DFT results

NiAs-type CuSn (space group P6<sub>3</sub>/mmc, no. 194) / DFT-r2SCAN / resistivity at 300 K (a) 5.4 μΩ cm / resistivity at 300 K (c) 7.2 μΩ cm
orthorhombic V<sub>3</sub>Cu (space group Cmmm, no. 65) / DFT-r2SCAN / resistivity at 300 K (a) 22 μΩ cm / resistivity at 300 K (b) 25 μΩ cm / resistivity at 300 K (c) 32 μΩ cm
B11 TiAu (space group P4/nmm, no. 129) / DFT-r2SCAN / resistivity at 300 K (a) 13 μΩ cm / resistivity at 300 K (c) 32 μΩ cm
tetragonal YRu<sub>2</sub>Al<sub>2</sub>B (space group P4/mmm, no. 123) / DFT-r2SCAN / resistivity at 300 K (a) 29 μΩ cm / resistivity at 300 K (c) 23 μΩ cm
hexagonal SmMgPd (space group P-62m, no. 189) / DFT-r2SCAN / resistivity at 300 K (a) 75 μΩ cm / resistivity at 300 K (c) 45 μΩ cm
tetragonal Ta<sub>4</sub>NbW (space group P4/mmm, no. 123) / DFT-r2SCAN / resistivity at 300 K (a) 13 μΩ cm / resistivity at 300 K (c) 26 μΩ cm
rhombohedral La<sub>8</sub>AsSe<sub>3</sub>S<sub>4</sub> (space group R-3m, no. 166) / DFT-r2SCAN / resistivity at 300 K (a) 34 μΩ cm / resistivity at 300 K (c) 48 μΩ cm
ReB2-type osmium diboride / DFT-r2SCAN / resistivity at 300 K (a) 70 μΩ cm / resistivity at 300 K (c) 29 μΩ cm [experiment: OsB2 (orthorhombic, Pmmn): resistivity = 36 μΩ cm (ceramic, 300 K, four-probe ac resistivity)]
orthorhombic BaSr<sub>2</sub>Ga<sub>2</sub>Ge<sub>2</sub> (space group Immm, no. 71) / DFT-r2SCAN / resistivity at 300 K (a) 50 μΩ cm / resistivity at 300 K (b) 88 μΩ cm / resistivity at 300 K (c) 700 μΩ cm
hexagonal SrPdAs (space group P6<sub>3</sub>/mmc, no. 194) / DFT-r2SCAN / resistivity at 300 K (a) 21 μΩ cm / resistivity at 300 K (c) 520 μΩ cm
trigonal ScMg<sub>2</sub>Rh<sub>3</sub> (space group P-3m1, no. 164) / DFT-r2SCAN / resistivity at 300 K (a) 4.2 μΩ cm / resistivity at 300 K (c) 4.4 μΩ cm
hexagonal HfPtAl (space group P-62m, no. 189) / DFT-r2SCAN / resistivity at 300 K (a) 110 μΩ cm / resistivity at 300 K (c) 33 μΩ cm
tetragonal LaCoSi<sub>3</sub> (space group I4mm, no. 107) / DFT-r2SCAN / resistivity at 300 K (a) 26 μΩ cm / resistivity at 300 K (c) 32 μΩ cm
tetragonal MgPt<sub>5</sub>P (space group P4/mmm, no. 123) / PBEsol+SOC / resistivity at 300 K (a) 19 μΩ cm / resistivity at 300 K (c) 22 μΩ cm
tetragonal Hf<sub>2</sub>RhAu<sub>3</sub> (space group P4mm, no. 99) / DFT-r2SCAN / resistivity at 300 K (a) 35 μΩ cm / resistivity at 300 K (c) 130 μΩ cm
tetragonal TaGa<sub>2</sub>Al (space group I-4m2, no. 119) / PBEsol+SOC / resistivity at 300 K (a) 26 μΩ cm / resistivity at 300 K (c) 51 μΩ cm
orthorhombic BaAu (space group Pnma, no. 62) / PBEsol+SOC / resistivity at 300 K (a) 78 μΩ cm / resistivity at 300 K (b) 46 μΩ cm / resistivity at 300 K (c) 62 μΩ cm
orthorhombic Mn<sub>3</sub>Ir<sub>5</sub> (space group Cmmm, no. 65) / DFT-PBEsol / resistivity at 300 K (a) 17 μΩ cm / resistivity at 300 K (b) 15 μΩ cm / resistivity at 300 K (c) 16 μΩ cm
tetragonal VWMo (space group I4mm, no. 107) / PBEsol+SOC / resistivity at 300 K (a) 3.9 μΩ cm / resistivity at 300 K (c) 5.0 μΩ cm
rhombohedral Sc<sub>2</sub>In<sub>2</sub>N (space group R-3m, no. 166) / DFT-r2SCAN / resistivity at 300 K (a) 16 μΩ cm / resistivity at 300 K (c) 86 μΩ cm
rhombohedral Mo<sub>3</sub>S<sub>4</sub> (space group R-3, no. 148) / DFT-r2SCAN / resistivity at 300 K (a) 500 μΩ cm / resistivity at 300 K (c) 540 μΩ cm
tetragonal CuAgAu<sub>2</sub> (space group P4/mmm, no. 123) / DFT-r2SCAN / resistivity at 300 K (a) 2.7 μΩ cm / resistivity at 300 K (c) 3.7 μΩ cm
SmPd2Al3 (space group #191) / DFT-r2SCAN / resistivity at 300 K (a) 17 μΩ cm / resistivity at 300 K (c) 12 μΩ cm
D023 MnPd<sub>3</sub> (space group I4/mmm, no. 139) / DFT-PBEsol / resistivity at 300 K (a) 12 μΩ cm / resistivity at 300 K (c) 55 μΩ cm